When GePb3 (space group I-42d) is calculated with LDA, the formation energy is 0.21 eV/atom. We ran GGA-PBEsol on Sc2CoIn (space group P4/mmm) (-1% biaxial strain in the (100) plane) (remark: without LO-TO splitting) and found that its highest zone-center phonon is 263 cm-1. When LiLa2AuO2Se2 (space group P-4m2) ((001)-plane biaxial strain: +2.4%) is calculated with TM, the volume is 19.2 Å³/atom. We ran GGA-PBEsol on wurtzite AlAs (space group P63mc) (at 1 GPa) and found that its volume is 22.6 Å³/atom. Measurements on AlAs (F-43m) at ambient pressure find a volume of 22.67 Å³/atom (diffraction). We ran GGA-PBEsol on MgCd2ZnTe4 (space group Cm) and found that its volume is 32.3 Å³/atom. We ran r²SCAN on Ba2AlO3Br (space group P4/nmm) and found that its electron effective mass is 0.70 m_e. When CsKLiInCl6 (space group P3m1) is calculated with GGA-PBEsol, the electron effective mass is 0.63 m_e. We ran PET-OMat-S+D3(BJ) (machine-learned potential) on In8As7Sb (space group P-4m2) and found that its lowest optical phonon at the zone centre (negative if imaginary) is 42.75 cm⁻¹, its mean lattice thermal conductivity at 300 K is 12.02 W/(m K), its lattice thermal conductivity across the c axis at 300 K is 11.86 W/(m K), its lattice thermal conductivity along the c axis at 300 K is 12.35 W/(m K) and its mean lattice thermal conductivity at 300 K with a single isotope of each element is 12.05 W/(m K). We ran r²SCAN on Rb5LiO6 (space group Imm2) (remark: doubtful) and found that its hole mass (harmonic mean over directions) is 4.359 m_e. We ran GGA-PBEsol on Sr4ZnAl (space group P4/mmm) (remark: doubtful) and found that its density of states within about 0.2 eV of the Fermi level is 0.718 states/eV per atom. When K2SICl3Br2 (space group Fmm2) is calculated with MACE-MPA-0+D3(BJ) (machine-learned potential) (remark: without LO-TO splitting), the highest zone-center phonon is 303 cm-1. We ran mBEEF on zinc-blende GaSb ((001)-plane biaxial strain: +2%) and found that its volume is 29.6 Å³/atom. When KScCdF6 (space group P312) is calculated with GGA-PBEsol, the formation energy is -3.12 eV/atom. When HfTeH2 (space group R3m) is calculated with r²SCAN, the volume is 13.8 Å³/atom. When Ti2Pt2GaSb (space group I-42d) is calculated with GGA-PBEsol (remark: doubtful), the electron effective mass is 0.61 m_e. We ran optB88-vdW on Nb3SeTe8 (space group C2/m) and found that its volume is 29.6 Å³/atom. When ZrSc2Al9 (space group P-3m1) is calculated with r²SCAN, the formation energy is -0.50 eV/atom. When Mg6IrCu2 (space group P-3m1) is calculated with PET-OMAD-S (machine-learned potential) (remark: without LO-TO splitting), the highest zone-center phonon is 322 cm-1. When Ca4TeO3 (space group Pm-3m) is calculated with LDA, the bulk modulus is 75 GPa. We ran PET-OMAD-S (machine-learned potential) on Ba3Mg2ZnCu6 (space group C2/m) and found that its volume is 23.3 Å³/atom. We ran EAM (force field) on NiAg5 (space group Cmmm) (remark: without LO-TO splitting) and found that its highest zone-center phonon is 186 cm-1. When HfIr3 (space group Pm-3m) is calculated with optB88-vdW, the density of states within about 0.2 eV of the Fermi level is 0.742 states/eV per atom and the mean Fermi velocity is 4.804 10⁵ m/s. When V3Pd2 (space group I4/mmm) is calculated with PET-MAD-S 1.6 (machine-learned potential), the highest zone-centre vibration of the computed cell is 329.3 cm⁻¹. We ran r²SCAN on Pb3ZnS3Se (space group P3m1) and found that its electron effective mass is 0.54 m_e. We ran GW (G0W0@r2SCAN) on Ga4AlAs2P3 (space group Imm2) and found that its calculated smallest direct gap is 2.285 eV. We ran GGA-PBEsol on δ-WC ([0001] axis strained uniaxially by +2.4%) and found that its density of states within about 0.2 eV of the Fermi level is 0.135 states/eV per atom, its energy relative to the unstrained cell is 16.10 meV/atom and its uniaxial stress, positive in tension is 20.67 GPa. When Al3P2As (space group C222) (at 4.5 GPa) is calculated with r2SCAN0, the calculated smallest direct gap is 2.932 eV. When RbNiH (space group Cmcm) is calculated with r²SCAN (remark: without LO-TO splitting), the highest zone-center phonon is 1514 cm-1. When Mg2SiO4 (space group P-3m1) (uniaxial strain ∥ [1-100]: +2.4%, transverse dimensions constant) is calculated with HSE, the calculated band gap is 6.50 eV. Measurements on unstrained Mg2SiO4 (forsterite, Pnma) find an optical gap of 7.5 eV (single crystal, onset of absorption, possibly excitonic, band gap may be higher, optical transmission). When CaB2ZrS3O3 (space group P1) is calculated with HSE, the bulk modulus is 59 GPa. We ran PET-OMat-S (machine-learned potential) on Ta2NiAl3 (space group P63/mmc) (P = 5 GPa) and found that its volume is 14.4 Å³/atom. When Ba2Ca2InGa3Al4 (space group I4mm) is calculated with GGA-PBEsol, the lowest optical phonon at the zone centre (negative if imaginary) is 64.36 cm⁻¹.